DFT results

* BeTe in F-43m, +1.2% biaxial strain in the (110) plane: PET-MAD-S 1.6 (machine-learned potential) mean phonon thermal conductivity κ$_{ph}$ at a temperature of 300 K 64.94 W/m·K, direction-averaged lattice contribution to the thermal conductivity at 300 K with every element isotopically pure 100.4 W/m·K
* zinc-blende AsGa, biaxially strained by +1.5% in the (111) plane: PET-OMat-S (machine-learned potential) mean phonon thermal conductivity κ$_{ph}$ at a temperature of 300 K 27.14 W/m·K, 300 K lattice thermal conductivity (LTC) transverse to the c axis 26.77 W/m·K, phonon thermal conductivity along the c-axis at 300 K 27.86 W/m·K, direction-averaged lattice contribution to the thermal conductivity at 300 K with every element isotopically pure 27.68 W/m·K [measured: unstrained AsGa (F-43m): thermal conductivity = 46 W/(m K) (typical value), thermal conductivity = 0.46 W/(cm K), or 46 W/(m K) (300 K)]
* zinc-blende BP in F-43m, external pressure of 3 GPa: PBEsol mean phonon thermal conductivity κ$_{ph}$ at a temperature of 300 K 558.5 W/m·K, direction-averaged lattice contribution to the thermal conductivity at 300 K with every element isotopically pure 630.7 W/m·K [measured: BP (F-43m) at ambient pressure: thermal conductivity = 350 W/(m K) (300 K)]
* cubic SZn, under uniaxial strain of +0.5% in the [111] direction: PET-MAD-S 1.6 (machine-learned potential) mean phonon thermal conductivity κ$_{ph}$ at a temperature of 300 K 42.23 W/m·K, 300 K lattice thermal conductivity (LTC) transverse to the c axis 43.62 W/m·K, phonon thermal conductivity along the c-axis at 300 K 39.46 W/m·K, direction-averaged lattice contribution to the thermal conductivity at 300 K with every element isotopically pure 47.99 W/m·K [measured: unstrained SZn (F-43m): thermal conductivity = 27 W/(m K) (300 K); unstrained SZn (sphalerite, F-43m): thermal conductivity = 26.6 W/(m K) (single crystal, 273 K); unstrained SZn (zincblende, F-43m): thermal conductivity = 0.26 W/(cm K) (300 K)]